Within HSEsol+SOC, SrLa₂SnO₆ (space group R3, no. 146) is found to have a V/N of 15 Å^3/atom.
ZrVAu (space group P4/nmm, no. 129) (at 2.5 GPa) was studied in LDA, where its V/N equals 17 Å^3/atom.
SrAg₂Al (space group R-3m, no. 166) was studied in LDA, where its V/N equals 23 Å^3/atom.
Within SevenNet-l3i5 (machine-learned potential), SrTa₂S₅O (space group Cm, no. 8) is found to have a V/N of 23 Å^3/atom.
rock-salt GaN (space group Fm-3m, no. 225) (+3% biaxial strain in the (110) plane) was studied in HISS, where its V/N equals 10 Å^3/atom. Experiment gives unstrained GaN (P63mc) a volume of 11.52 Å³/atom (diffraction).
K₃Ta₂BiO₉ (space group P-3m1, no. 164) (+1.5% biaxial strain in the (0001) plane) was studied in HSE06, where its V/N equals 13 Å^3/atom.
Within PET-OMat-S (machine-learned potential), Ba4PI4Br (space group C2/m) is found to have a V/N of 48 Å^3/atom.
Within PET-MAD-S 1.6 (machine-learned potential), KAsF₄ (space group C2, no. 5) (+1.5% biaxial strain in the (001) plane) is found to have a V/N of 17 Å^3/atom.
Pb₃Zn₂S₂Se₃ (space group R3m, no. 160) was studied in r2SCAN, where its V/N equals 25 Å^3/atom.
Within rev-vdW-DF2, LiLaTe₂ (space group R-3m, no. 166) is found to have a V/N of 31 Å^3/atom.
Within SCAN+rVV10, C₃Si₅ (space group I-42m, no. 121) is found to have a V/N of 12 Å^3/atom.
NaAg₂Cl₃ (space group I4/mmm, no. 139) was studied in r2SCAN, where its V/N equals 22 Å^3/atom.
Sc₃RuGa₂Al₃ (space group P-62m, no. 189) was studied in PET-OMat-S (machine-learned potential), where its V/N equals 18 Å^3/atom.
Within LDA, ZrCdZn2 (space group F-43m) is found to have a V/N of 17 Å^3/atom.
Within r2SCAN, In₃GaP₃Sb (space group Pmm2, no. 25) is found to have a V/N of 26 Å^3/atom.
W₂V₂CN₃ (space group Cmmm, no. 65) was studied in r2SCAN, where its V/N equals 10 Å^3/atom.
Within HSE06, BeZnPb₂P₂As₂ (space group P1, no. 1) is found to have a V/N of 24 Å^3/atom.
Within rVV10, SnS₂ (space group R-3m, no. 166) is found to have a V/N of 24 Å^3/atom.
TiVZn₄ (space group P4/mmm, no. 123) was studied in PBEsol, where its V/N equals 14 Å^3/atom.
MgCuO₂ (space group Cmme, no. 67) (-1.5% uniaxial strain along [010]) was studied in PBEsol, where its V/N equals 9 Å^3/atom.
Within r2SCAN, Cd₅SSeTe₃ (space group R3m, no. 160) (-0.8% uniaxial strain along [0001]) is found to have a V/N of 32 Å^3/atom.
NaGaSe₂S (space group Cm, no. 8) was studied in HSE06, where its V/N equals 24 Å^3/atom.
NaBaAgSnS₄ (space group I-4, no. 82) (at 1 GPa) was studied in r2SCAN, where its V/N equals 25 Å^3/atom.
ZB InP was studied in GFN1-xTB (tight binding), where its V/N equals 27 Å^3/atom. Experiment gives it a volume of 25.27 Å³/atom (diffraction).